First-principles data

| Formula | Symmetry | System | measured | Functional | Remark | Result |
|---|---|---|---|---|---|---|
| LiAsF6 | R-3 | (0001) surface | - | r2SCAN | - | E_surf 0.26 J m⁻² |
| Sc4Ge4NO2F27 | P1 | start: HSE06 | - | GW (G0W0 from HSE06) | - | computed bandgap energy 5.25 eV |
| PbTaS2 | P6_3/mmc | - | - | r2SCAN+rVV10 | - | formation energy from the elements -1.02 eV per atom |
| Gd2Nb2O7 | Fd-3m | - | - | r2SCAN | - | shear modulus 87 GPa; Young's modulus 227 GPa |
| ScTa3N6 | C2 | - | - | r2SCAN | - | magnetic moment per atom 0.00 μB per atom |
| beta-MnO2 | P4_2/mnm | - | - | r2SCAN+U | - | shear modulus 118 GPa; Young's modulus 305 GPa |
| FeCoAs | P-62m | - | - | r2SCAN | - | calculated density 8.43 g/cc; decomposition energy ΔEd (compound minus competing phases) 201 meV atom⁻¹; cohesive energy Ec 4.12 eV per atom; electronic density of states at the Fermi level N(EF) 0.28 per eV per atom |
| Ba2Sr2BeO5 | Pmc2_1 | - | - | r2SCAN | - | volume per atom 17.1 A^3/atom |
| AgCuSb2Te2S2 | Cmc2_1 | - | - | vdW-DF3-opt2 | - | volume per atom 24.6 A^3/atom |
| La13Gd3O23(01-11) | P3m1 | - | - | r2SCAN | may be polar | E_surf 0.77 J m⁻² |
| Ni2InSb3 | P1 | - | - | r2SCAN+rVV10 | - | computed bandgap energy 0.00 eV |
| TiFeCoGe | F-43m | - | - | r2SCAN | - | computed bandgap energy 0.00 eV |
| Sc29Ta8Ag38Al5 | I-42m | - | - | r2SCAN | - | computed bandgap energy 0.00 eV |
| ZnPtO2 | Pc | - | - | r2SCAN | - | computed bandgap energy 0.00 eV |
| Mg5MnV2O8 | I212121 | - | - | r2SCAN+U | - | shear modulus 116 GPa; Young's modulus 284 GPa |
| Ru2B3 | P6_3/mmc | - | volume 9.36 Å³/atom (diffraction) | revTPSS | - | volume per atom 9.2 A^3/atom |
| TaCrC | Pmmn | - | - | r2SCAN | - | calculated density 11.00 g/cc; decomposition energy ΔEd (compound minus competing phases) 125 meV atom⁻¹; cohesive energy Ec 6.69 eV per atom; electronic density of states at the Fermi level N(EF) 0.33 per eV per atom |
| Y2Zn2Se5 | Cm | - | - | r2SCAN+rVV10 | - | calculated density 5.03 g/cc; cohesive energy Ec 4.40 eV per atom |
| Fe5Ir7(0 4 1) | Cmmm | - | - | r2SCAN | - | E_surf 2.50 J m⁻² |
| Ru6Si | P6_3/m | - | - | r2SCAN | - | volume per atom 13.3 A^3/atom |
| Ni2In2O5 | C2/m | - | - | r2SCAN+U | - | formation energy from the elements -1.53 eV per atom |
| Rh2O3 | R-3c | - | - | r2SCAN+U+rVV10 | - | volume per atom 10.5 A^3/atom |
| Ag2CdGeO4 | Pc | - | - | r2SCAN | - | calculated density 6.47 g/cc; decomposition energy ΔEd (compound minus competing phases) 48 meV atom⁻¹; cohesive energy Ec 3.80 eV per atom |
| Sc2PdGe | P21/m | (11-2) surface | - | r2SCAN | - | E_surf 1.21 J m⁻² |
| CoSb2Te5 | P1 | - | - | r2SCAN+rVV10 | - | calculated density 6.56 g/cc; decomposition energy ΔEd (compound minus competing phases) 28 meV atom⁻¹; cohesive energy Ec 3.01 eV per atom; electronic density of states at the Fermi level N(EF) 0.25 per eV per atom |
| Ti2P | Pnnm | - | - | r2SCAN | - | shear modulus 97 GPa; Young's modulus 242 GPa |
| Nb3MnP4 | P-6m2 | - | - | r2SCAN+rVV10 | - | calculated density 6.15 g/cc; decomposition energy ΔEd (compound minus competing phases) 12 meV atom⁻¹; cohesive energy Ec 5.73 eV per atom; electronic density of states at the Fermi level N(EF) 0.23 per eV per atom |
| YInTiO5 | Pnma | - | - | r2SCAN | - | volume per atom 12.8 A^3/atom |
| EuNi3N3 | C2/c | - | - | r2SCAN | - | calculated density 7.57 g/cc; cohesive energy Ec 4.58 eV per atom; electronic density of states at the Fermi level N(EF) 0.775 per eV per atom |
| K4Fe3GaO8 | Cc | - | - | r2SCAN+U | - | volume per atom 15.2 A^3/atom |
| PdCrSe3 | P2_1/m | - | - | r2SCAN+rVV10 | - | calculated density 6.63 g/cc; decomposition energy ΔEd (compound minus competing phases) 71 meV atom⁻¹; cohesive energy Ec 3.78 eV per atom; electronic density of states at the Fermi level N(EF) 0.48 per eV per atom |
| half-Heusler MgCuSn | - | - | - | r2SCAN | - | calculated density 5.82 g/cc; decomposition energy ΔEd (compound minus competing phases) -33 meV atom⁻¹; cohesive energy Ec 3.14 eV per atom; electronic density of states at the Fermi level N(EF) 0.33 per eV per atom |